NbTa3O8 (niobium tantalum oxide) in Immm, orthorhombic, constrained to the NbV3O8 lattice
functional: PBEsol
calculated band gap: 0.00 eV

Ba2CaTeO6 in I4/m, tetragonal
functional: PBEsol
volume: 14.7 Å³/atom

rhombohedral tetraaluminium tricarbide in R-3m, rhombohedral
functional: SCAN
remark: doubtful: it includes the strain energy of another functional's geometry
energy of formation: -0.27 eV/atom
experiment: formation enthalpy = -215.8 kJ/mol (298 K)

NiTe (nickel monotelluride), ultrathin sheet, +3.6% in-plane biaxial strain
functional: PBE
density of states within about 0.2 eV of the Fermi level: 0.937 states/eV per atom
mean in-plane stress, positive in tension: 1.498 N/m

intermetallic TiNbMo2 in Imm2, orthorhombic
functional: r2SCAN
density of states within about 0.2 eV of the Fermi level: 0.800 states/eV per atom

C15 TaV2 in Fd-3m, +1% uniaxial strain along [001]
functional: MACE-MPA-0 (machine-learned potential)
lowest optical phonon at the zone centre (negative if imaginary): 129.6 cm⁻¹

2H-carborundum in P63mc, hexagonal, under biaxial strain of -1% in the (0001) plane
functional: GFN1-xTB (tight binding)
energy relative to the unstrained cell: 3.531 meV/atom
mean in-plane stress, positive in tension: -5.075 GPa

Be (beryllium) in P63/mmc, hexagonal, under biaxial strain of +1.6% in the (0001) plane
functional: r2SCAN
remark: doubtful
energy relative to the unstrained cell: 4.288 meV/atom

Ba3HfSn2O9 in P4/mmm
functional: SevenNet-l3i5 (machine-learned potential)
remark: without LO-TO splitting
top optical phonon: 682 cm-1

Pt3CdO6 (platinum cadmium oxide) in Cmmm, orthorhombic, constrained to the Pt3ZnO6 lattice
functional: r2SCAN
mean distance to the nearest neighbour: 2.004 Å
mean distance from the Cd site to its 8 nearest neighbours: 2.351 Å

Mg3Al2O6 (magnesium aluminum oxide) in R3m, rhombohedral
functional: PBEsol
hole mass (harmonic mean over directions): 2.788 m_e
shear modulus (Hill average): 55.11 GPa
Young's modulus (Hill average): 148.4 GPa
elastic constant C11: 241.3 GPa
elastic constant C12: 150.5 GPa

FeTaO2S2 in P2/m, monoclinic
functional: PET-OMat-S (machine-learned potential)
shear modulus (Hill average): 48.26 GPa
Young's modulus (Hill average): 126.5 GPa
highest zone-centre vibration of the computed cell: 650.9 cm⁻¹
Poisson's ratio (Hill average): 0.310
longitudinal speed of sound in a polycrystal: 5.396 km/s
transverse speed of sound in a polycrystal: 2.831 km/s

Er (elemental erbium) in Fm-3m, cubic
functional: LAK
net moment: 3.30 μB/atom
experiment: Er (P63/mmc): saturation moment per atom = 9.1 μB (low-temperature saturation magnetization)

Sn3N4 in I-43d
functional: LDA
shear modulus (Hill average): 56.78 GPa
Young's modulus (Hill average): 144.8 GPa
elastic constant C11: 142.6 GPa
elastic constant C12: 90.09 GPa
elastic constant C44: 94.56 GPa
experiment: Sn3N4 (γ, spinel, Fd-3m): shear modulus = 64 GPa (nanoindentation)

intermetallic MnCo3 in P4/mmm, tetragonal, under biaxial strain of +1% in the (001) plane
functional: PBEsol
volume: 11.1 Å³/atom

TaNb3C3 in R3m
functional: MACE-MPA-0 (machine-learned potential)
volume: 12.5 Å³/atom

Hf3Si3N8 in R3, rhombohedral
functional: PBE+rVV10L
calculated smallest direct gap: 2.781 eV

IrCo3 in Pmm2
functional: WC
density of states within about 0.2 eV of the Fermi level: 1.199 states/eV per atom
mean Fermi velocity: 2.608 10⁵ m/s
spin polarisation near the Fermi level: -0.91 %
largest spin moment on one atom: 1.672 μB

MnPtNi2 in Pmm2
functional: PBEsol
density of states within about 0.2 eV of the Fermi level: 1.127 states/eV per atom
mean Fermi velocity: 2.325 10⁵ m/s
spin polarisation near the Fermi level: -6.08 %
largest spin moment on one atom: 3.294 μB

alpha-PbO2-type tin(IV) oxide
functional: PBE
mean electron mass: 0.18 m_e
experiment: SnO2 (P42/mnm): electron mass = 0.3 m_e (density-of-states)

CdSnO2 (cadmium tin oxide) in P4mm, tetragonal
functional: rev-vdW-DF2
volume: 17.4 Å³/atom

Al2PAs in P3m1, trigonal, under biaxial strain of -3% in the (11-20) plane
functional: PBEsol
strain normal to the (11-20) plane: 2.446 %

Mg2Cd3Te5 (magnesium cadmium telluride) in R3m, rhombohedral
functional: PBEsol
calculated band gap: 1.11 eV
experiment: Cd0.6Mg0.4Te (alloy, F-43m): band gap = 2.35 eV (film, 5 K)

Sn3Si5 (tin silicide) in Pm, monoclinic
functional: PBE
volume: 25.8 Å³/atom

Ca2BiTaO6 (calcium bismuth tantalum oxide) in Pmm2, orthorhombic
functional: LAK
remark: doubtful
hole mass (harmonic mean over directions): 1.231 m_e

Hf3SnO8 (hafnium tin oxide) in P-4m2, tetragonal, P = 12 GPa
functional: HSE06@PBE
calculated band gap: 4.23 eV

Cd3Se3O10 in P21
functional: PBE
calculated smallest direct gap: 3.211 eV
experiment: band gap = 4.39 eV (298 K, UV-vis diffuse reflectance)

ZnIn2S4 (zinc thioindate) in I-4, tetragonal
functional: PBEsol
density: 4.301 g/cm³
mean distance to the nearest neighbour: 2.374 Å
lattice constant a: 5.434 Å
lattice constant c: 11.07 Å
mean distance from the S site to its 3 nearest neighbours: 2.426 Å
experiment: ZnIn2S4 (layered hexagonal): density = 4.38 g/cm³

t-elemental selenium
functional: PET-OMAD-S+D3(BJ) (machine-learned potential)
remark: doubtful: it relaxed to a cell whose proportions differ from the given one's by over 8%
volume: 22.4 Å³/atom
experiment: volume = 27.10 Å³/atom (diffraction)

antiperovskite Cr3GaN, under biaxial strain of -1.2% in the (001) plane
functional: SevenNet-0 (machine-learned potential)
volume: 11.1 Å³/atom

K3Ta2NbO9 (potassium tantalum niobium oxide) in P4/mmm, tetragonal, [100]–[001] shear strain: +6.75%
functional: PBE0@PBE
calculated band gap: 4.07 eV

Sc3In2Al3N8 (scandium indium aluminum nitride) in Cm, monoclinic, under biaxial strain of +0.75% in the (010) plane
functional: PET-OMat-S (machine-learned potential)
energy relative to the unstrained cell: 1.143 meV/atom
mean in-plane stress, positive in tension: 2.159 GPa